Sc2SeS2 (space group Pm) / r2SCAN+D3(BJ)-ATM / effective mass of electrons 0.78 m_e
cubic Sc3ZrO (space group Pm-3m), on the lattice of Y3ZrO / HSE12 / theoretical E_gap 0.00 eV
tetragonal FePtAl2 (space group P4/mmm) / PBEsol / wavenumber of the lowest-lying optical phonon at the Brillouin zone centre (negative if imaginary) 136.0 cm⁻¹
orthorhombic RuAsP (space group Pmn2_1), +3% biaxial strain in the (001) plane / PET-OMat-S+D3(BJ) (machine-learned potential) / ΔE vs. the undeformed cell 30.92 meV/atom / avg. in-plane stress (+ = tension) 10.10 GPa
trigonal KLaSrF6 (space group P3) / HSE06 / effective mass of electrons 0.67 m_e
hexagonal KCdP (space group P-6m2) / M11 / theoretical Eg (direct) 4.976 eV
trigonal Ta6CN2 (space group P312) / r2SCAN+SOC / mean atomic volume 13.4 Å³/atom
ZnSc2O4 (space group Fd-3m) / BLYP / enthalpy of formation -3.25 eV atom⁻¹
damiaoite (PtIn2), +4.5% shear strain between [110] and [001] / PBEsol (remark: without LO-TO splitting) / ω_max(Γ) 145 cm⁻¹
orthorhombic TaNbBi2 (space group Pmm2), +2% biaxial strain in the (010) plane / PBEsol (remark: doubtful: it relaxed to a cell whose proportions differ from the given one's by over 8%; without LO-TO splitting) / ω_max(Γ) 210 cm⁻¹
orthorhombic Ga5Al3Sb4As4 (space group Amm2) / TM (remark: doubtful: it includes the strain energy of another functional's geometry) / enthalpy of formation -0.17 eV atom⁻¹
orthorhombic LaRuC2 (space group Amm2), on the lattice of LaCoC2 / HSE06 / density of electronic states g(E) within roughly 0.2 eV on either side of the Fermi level 0.312 states/eV per atom / Fermi velocity averaged over the Fermi surface 4.952 10⁵ m/s
trigonal Ga4AlBAs6 (space group P3m1) / PBEsol / enthalpy of formation -0.18 eV atom⁻¹
cubic VIr3 (space group Pm-3m) / PBEsol / bulk modulus K 357 GPa
orthorhombic Mg4ZnO5 (space group Immm) / TM / enthalpy of formation -2.56 eV atom⁻¹
tetragonal TaFePtPd (space group I-4m2) / HSE06 / mean atomic volume 14.9 Å³/atom
zinc-blende SiGe (space group F-43m), +3.6% biaxial strain in the (111) plane / r2SCAN / mean atomic volume 22.6 Å³/atom
monoclinic BaCa4Te5 (space group C2/m), -1.5% biaxial strain in the (001) plane / HSE06 / theoretical E_gap 2.03 eV
cubic Sc2IrCu (space group Fm-3m) / LAK / mean atomic volume 17.4 Å³/atom
orthorhombic La2NiZnSi2 (space group Pmm2) / r2SCAN / EPC constant λ 0.570 / electronic mean free path at T = 300 K 3.143 nm
Cu3Au-type Ni3Sn, +0.8% uniaxial strain along [001] / HISS / theoretical E_gap 0.00 eV [observed: unstrained Ni3Sn (P63/mmc): band gap = 0 eV (a metal, no gap)]
monoclinic Cs2SiGeH6 (space group Pm) / SCAN+rVV10 / harmonic mean of the directional hole effective masses 1.142 m_e
hexagonal Ti3Ir2NiAl3 (space group P-62m) / r2SCAN / mean atomic volume 14.7 Å³/atom
monoclinic Rb2KTlI4 (space group P2/m), +1.2% uniaxial strain along [100] / r2SCAN / a 8.968 Å / length of lattice vector b 5.100 Å / cell parameter along the c axis 8.815 Å / density 4.026 g/cm^3 / mean nearest-neighbour (NN) spacing 3.593 Å / shortest Tl–X distance (X in the first shell) 3.564 Å